9R-BaMnO3: theory against experiment

### Volume
| source | value | notes |
|---|---|---|
| lab | 12.93 Å³/atom | diffraction |
| r2SCAN meta-GGA | 12.88 Å³/atom | calculated |
| r²SCAN+rVV10 | 12.71 Å³/atom | calculated |
| r²SCAN+U | 12.98 Å³/atom | calculated |
| HSE06 hybrid DFT | 12.86 Å³/atom | calculated |